Calculations on RuNi5 (Amm2) with r2SCAN meta-GGA yield a magnetic moment of 0.80 μ_B/atom.
Experimentally, MnFeB2 (alloy, Pnma) has a saturation moment per atom of 0.6816 μB (magnetometry). With r2SCAN meta-GGA, we obtain for MnFeB2 (Amm2) a magnetic moment of 1.11 μ_B/atom.
Calculations on the (110) surface of TaRuO4 (I41md) (9.6 Å film) with r2SCAN+rVV10 yield a magnetic moment of 0.17 μ_B/atom.
Calculations on the (110) Fe5Sb4 surface (I4/m) (13.1 Å thick) with DFT (PBEsol) yield a magnetic moment of 1.00 μ_B/atom.